Computed values

* Sb (Pm-3m), at 1 GPa: LDA+SOC mean Fermi speed 15.74 10⁵ m/s
* Mg2PI (R3m): PBE+D3 (remark: without LO-TO splitting) top zone-centre optical mode 401 cm^-1
* Al2B3N4P (Imm2), [001]–[100] shear strain: +1.12%: revTPSS m_e* 0.50 m0
* CuAl (P-6m2), -2.25% uniaxial strain along [0001]: DFT-r2SCAN atomic volume 13 A^3/atom [expt.: unstrained CuAl (C2/m): volume 14.03 Å³/atom (diffraction)]
* HgBe3S2Se2 (Pmm2), +1% isotropic strain within the (010) plane: r²SCAN+SOC (remark: doubtful) harmonic mean of the directional hole effective masses 0.685 m0
* cubic SrCl2, +2% (001) biaxial strain, out-of-plane dimension fixed: DFT-PBE lowest q = 0 optical phonon frequency ν_opt (minus sign if imaginary) 111.0 cm^-1, ε_∞ (isotropic average) 2.825, static refractive index n(0) averaged over directions 1.681, n_e − n_o -0.004 [expt.: unstrained SrCl2 (Fm-3m): refractive index 1.65 (at 589 nm); unstrained SrCl2 (fluorite, Fm-3m): electronic permittivity 2.7 (80 K)]
* ZrSSe (R3m): PBE+D3(BJ) ρ 4.915 g/cm^3, average nearest-neighbor distance 2.610 angstrom, cell length a 3.590 angstrom, mean bond length between the Zr site and its 6 nearest neighbours 2.636 angstrom
* BaSr2Sn3O9 (P-3m1): MACE-MPA-0 (machine-learned potential) lowest q = 0 optical phonon frequency ν_opt (minus sign if imaginary) -122.9 cm^-1